1. BaAu2 (P6/mmm): DFT-PBE volume 29.1 Å3/atom; vs expt.: volume = 27.44 Å³/atom (diffraction)